First-principles data

* MgO: PBE+D3(BJ) average volume per atom 9 Å3/atom [observed: volume = 9.35 Å³/atom (300 K, diffraction)]
* Ge: Tersoff (force field) average volume per atom 23 Å3/atom [observed: volume = 22.63 Å³/atom (298 K, diffraction)]